Compound, Space group, Case, Functional, Remark, Result, expt.
CsNiTaTeSe₂, Cmcm, -, r2SCAN+rVV10, -, energy of formation -0.80 eV per atom, -
KIrF₇, R3, -, r2SCAN, -, volume 15.4 Å³ per atom, -
Al2SiO2N2, P21/m, -, AFQMC on cohesion (with the RPA's size correction), -, cohesive energy by AFQMC 6.09 eV per atom; share of the cohesive energy that comes from correlation 32 %, -
Sr₄NiRe₂O₁₂, R-3m, -, r2SCAN+U, the magnetic order is undecided, largest atomic moment 1.71 μB; magnetisation 0.10 T; lead of parallel spins over the best other order 0.0 meV per magnetic atom, -
Mn₃Ni₄As₃, I-4m2, -, r2SCAN, -, shear modulus 39.7 GPa; Young's modulus 108 GPa, -
TlNiCl3, Pm-3m, transition: Néel, "r2SCAN+U+rVV10 fit to orders, mean field", -, mean-field Néel temperature by the fit to orders 525 K, -
monoclinic perovskite bismuth manganite, C2/c, -, r2SCAN+U+rVV10, -, density 8.44 g/cm³, BiMnO3 (perovskite): density = 8.43 g/cm³ (from unit-cell volume)
MgTiBr₄, R-3m, -, r2SCAN+rVV10, -, energy of formation -1.54 eV per atom, -
KZnAs, P-6m2, -, HSEsol, -, energy of formation -0.53 eV per atom, -
GdThTl, P6₃/mmc, -, PBE, -, calculated band gap 0.00 eV, -
Ba₂IBrF₂, P4mm, -, r2SCAN, -, volume 27.6 Å³ per atom, -
Zr₃S₄, Cmmm, -, r2SCAN, -, energy of formation -1.81 eV per atom, -
Y₆PdI₁₀, P-1, -, HSE06, -, calculated band gap 0.75 eV, -
manganese orthosilicate, I-42d, -, r2SCAN+U, -, largest altermagnetic splitting 0.29 eV; mean altermagnetic splitting 0.026 eV; lead of the best altermagnetic order over the best other 17.2 meV per magnetic atom, -
TiTaN₂, P6₃/mmc, -, PBE, -, density 10.47 g/cm³; energy above competing phases 48 meV/atom; cohesive energy 7.37 eV/atom; states at Fermi level 0.64 per eV per atom, -
titanium dioxide, Fd-3m, -, r2SCAN, -, volume 12.2 Å³ per atom, TiO2 (P42/mnm): volume = 10.40 Å³/atom (diffraction)
barium chloride, P-62m, -, r2SCAN0, -, calculated least direct gap 6.89 eV; density 3.94 g/cm³; energy above competing phases 10 meV/atom, "BaCl2 (orthorhombic C23, Pnma): density = 3.888 g/cm³"
Ti₂RuOs, Fm-3m, -, r2SCAN, -, volume 14.5 Å³ per atom, -
TaMoBe₄, P-3m1, -, r2SCAN, -, shear modulus 148 GPa; Young's modulus 351 GPa, -
NaTl₃, Pm-3m, -, r2SCAN, -, volume 28.0 Å³ per atom, -
Gd₃InN, Pm-3m, -, PBE, -, density 8.55 g/cm³; energy above competing phases -90 meV/atom; cohesive energy 4.68 eV/atom; states at Fermi level 0.56 per eV per atom, -
MgMn(CO3)2, P2/c, -, r2SCAN+U, -, volume 9.8 Å³ per atom, -
LiTaMoO₆, R3, -, r2SCAN, -, density 6.06 g/cm³; energy above competing phases 41 meV/atom; cohesive energy 6.11 eV/atom, -
ScTi₃N₅, Cm, -, derived from r2SCAN and from the RPA on formation and cohesion (on PBEsol's orbitals), -, excess of the RPA's formation energy over the functional's 0.24 eV per atom, -